Compound  Symmetry  Case  experiment  Functional  Volume per atom [Å^3/atom]
bismuth-IV  Cmce  (001)-plane biaxial strain: +0.5%  unstrained Bi (R-3m): volume 34.99 Å³/atom (4 K, diffraction)  PET-OMat-S (machine-learned potential)  32.5
CuPt-ordered Ga$_{0.5}$Al$_{0.5}$As  -  -4.5% strain applied along the [0001] axis  -  MACE-MPA-0 (machine-learned potential)  23.0
YSc3Al2N6  C2  +1% biaxial strain in the (001) plane  -  r2SCAN  11.2
monoclinic sodium nickel oxide (NaNiO$_2$)  P2$_1$/c  (001)-plane biaxial strain: +3%  unstrained NaNiO2 (C2/m): volume 9.98 Å³/atom (diffraction)  PBEsol  10.1
trigonal Se  P3221  -  volume 27.26 Å³/atom (diffraction)  LDA  22.8
tetragonal Cs$_3$CoBr$_5$  I4/mcm  FM spin arrangement  Cs3CoBr5 (I4/mcm): volume 37.39 Å³/atom (diffraction)  PBEsol  37.3
AgCuAs2Se2  Pmn21  -  -  r2SCAN+D4  23.1
rhombohedral Hf$_6$NbC$_4$N$_3$  R3m  -  -  r2SCAN  12.0
tetragonal hafnium silicate (HfSiO$_4$)  I4$_1$md  under an applied pressure of 15 GPa  HfSiO4 (I41/amd) at ambient pressure: volume 10.73 Å³/atom (diffraction)  PBE  9.9
orthorhombic ordered Ba$_{0.5}$Sr$_{0.5}$TiO$_3$  Amm2  -  -  SevenNet-l3i5 (machine-learned potential)  12.9
hexagonal ordered Si$_{0.5}$Ge$_{0.5}$  P6$_3$/mmc  -  -  PBE  18.5
monoclinic ordered InP$_{0.6}$As$_{0.4}$  Cm  +2.4% strain applied along the [010] axis  -  GFN1-xTB (tight binding)  27.3